Calculated properties

According to optB88-vdW, Ta (#229) (at 1.5 GPa) has a density of states within about 0.2 eV of the Fermi level of 1.361 states/eV per atom, a mean Fermi velocity of 5.936 10⁵ m/s, a Drude plasma energy (mean over directions) of 8.959 eV and a resistivity times mean free path, ρλ (mean over directions) of 4.154 10⁻¹⁶ Ω m². In the lab, Ta (Im-3m) at ambient pressure shows a plasma energy of 7.2 eV (295 K, Drude fit).

According to DFT (PBE), NbTiN₂ (#160) has a density of states within about 0.2 eV of the Fermi level of 0.589 states/eV per atom and a mean Fermi velocity of 3.893 10⁵ m/s.

At the DFT (PBEsol) level, SrCu2Si2 (I4/mmm) shows a density of states within about 0.2 eV of the Fermi level of 0.319 states/eV per atom, a shear modulus (Hill average) of 60.87 GPa, a Young's modulus (Hill average) of 150.4 GPa, an elastic constant C11 of 183.3 GPa, an elastic constant C12 of 31.78 GPa and an elastic constant C13 of 63.51 GPa.

According to DFT (PBEsol), A15 V3Si (Pm-3n) has a density of states within about 0.2 eV of the Fermi level of 1.511 states/eV per atom, a shear modulus (Hill average) of 41.21 GPa, an elastic constant C12 of 187.6 GPa, an elastic constant C44 of 49.37 GPa, a Poisson's ratio (Hill average) of 0.407 and a longitudinal speed of sound in a polycrystal of 6.644 km/s. In experiments on it, the C12 is 120.9 GPa (A15, single crystal, 298 K), the C44 is 80.99 GPa (A15, single crystal, 298 K), the Poisson's ratio is 0.298 and the longitudinal speed of sound is 7.12 km/s (by ultrasound).

According to PBEsol+SOC, ZrTaAl2 (P4/mmm) has a density of states within about 0.2 eV of the Fermi level of 0.551 states/eV per atom.

According to DFT (r2SCAN), Nb (Im-3m) (at 8 GPa) has a density of states within about 0.2 eV of the Fermi level of 1.418 states/eV per atom and a mean Fermi velocity of 6.002 10⁵ m/s.

At the DFT-LDA level, rock-salt TiC (Fm-3m) (at 12 GPa) shows a density of states within about 0.2 eV of the Fermi level of 0.146 states/eV per atom.

According to DFT (PBE), MoSi2-type Hf2Cu (I4/mmm) has a density of states within about 0.2 eV of the Fermi level of 0.496 states/eV per atom and a mean Fermi velocity of 4.162 10⁵ m/s.

At the DFT-LDA level, MgNiSb (F-43m) (on the lattice of MgPdSb) shows a density of states within about 0.2 eV of the Fermi level of 0.537 states/eV per atom, a mean Fermi velocity of 6.224 10⁵ m/s and a largest spin moment on one atom of 0.000 μB.

At the DFT (r2SCAN) level, Ag₂AuGe (#216) shows a density of states within about 0.2 eV of the Fermi level of 0.199 states/eV per atom and a mean Fermi velocity of 10.23 10⁵ m/s.

At the DFT (PBE) level, ordered Ta₀.₅Nb₀.₅C (#123) shows a density of states within about 0.2 eV of the Fermi level of 0.342 states/eV per atom, a mean Fermi velocity of 8.474 10⁵ m/s, a shear modulus (Hill average) of 201.5 GPa, a Young's modulus (Hill average) of 498.0 GPa, an elastic constant C11 of 566.1 GPa and an elastic constant C12 of 232.1 GPa.

According to DFT (r2SCAN), LuAu₂ (#227) has a density of states within about 0.2 eV of the Fermi level of 0.677 states/eV per atom.

According to vdW-DF-cx, LiRhIn2 (Fm-3m) has a density of states within about 0.2 eV of the Fermi level of 0.378 states/eV per atom and a mean Fermi velocity of 8.880 10⁵ m/s.

At the PBEsol+SOC level, Nb₂WCN₂ (#187) shows a density of states within about 0.2 eV of the Fermi level of 0.274 states/eV per atom.

According to LDA (VWN), Cu (Fm-3m) (+3% uniaxial strain along [111]) has a density of states within about 0.2 eV of the Fermi level of 0.296 states/eV per atom, a mean Fermi velocity of 10.96 10⁵ m/s, a Drude plasma energy (mean over directions) of 9.058 eV, a Drude plasma energy (in the basal plane) of 9.075 eV, a Drude plasma energy (along c) of 9.024 eV and a resistivity times mean free path, ρλ (mean over directions) of 6.603 10⁻¹⁶ Ω m². Experiment gives unstrained Cu (Fm-3m) a plasma energy of 9.3 eV (bulk), a plasma energy of 8.8 eV (Drude fit to optical data) and a plasma energy of 8.7 eV (Drude fit with constant interband permittivity).

At the DFT (PBEsol) level, 211 MAX phase V₂AlC (at 3 GPa) shows a density of states within about 0.2 eV of the Fermi level of 0.536 states/eV per atom.

At the DFT (PBE) level, D022 NbGa₃ (biaxially strained by +1.5% in the (001) plane, cell otherwise fixed) shows a density of states within about 0.2 eV of the Fermi level of 0.173 states/eV per atom, a mean Fermi velocity of 3.240 10⁵ m/s, an energy relative to the unstrained cell of 7.243 meV/atom and a mean in-plane stress, positive in tension of 4.495 GPa.

At the DFT (PBE) level, rock-salt ScAs shows a density of states within about 0.2 eV of the Fermi level of 0.135 states/eV per atom, a shear modulus (Hill average) of 54.13 GPa, a Young's modulus (Hill average) of 134.3 GPa, an elastic constant C11 of 193.6 GPa, an elastic constant C12 of 32.48 GPa and an elastic constant C44 of 41.28 GPa.

At the DFT (PBEsol) level, AlB2-type TaB₂ shows a density of states within about 0.2 eV of the Fermi level of 0.336 states/eV per atom, a mean Fermi velocity of 8.795 10⁵ m/s, a Drude plasma energy (mean over directions) of 9.197 eV, a Drude plasma energy (in the basal plane) of 9.108 eV, a Drude plasma energy (along c) of 9.372 eV and a resistivity times mean free path, ρλ (mean over directions) of 5.719 10⁻¹⁶ Ω m².

At the LDA (VWN) level, hcp Re (#194) shows a density of states within about 0.2 eV of the Fermi level of 0.854 states/eV per atom and a mean Fermi velocity of 5.595 10⁵ m/s.

At the LDA (VWN) level, YRu₂Ge₂ (#139) shows a density of states within about 0.2 eV of the Fermi level of 0.558 states/eV per atom.

At the DFT-LDA level, TaW₂N₃ (#187) shows a density of states within about 0.2 eV of the Fermi level of 0.411 states/eV per atom.

According to LAK, BaB₂H₂ (#164) has a density of states within about 0.2 eV of the Fermi level of 0.025 states/eV per atom.

According to PW91, Zr2TaHfN4 (P-6m2) has a density of states within about 0.2 eV of the Fermi level of 0.372 states/eV per atom.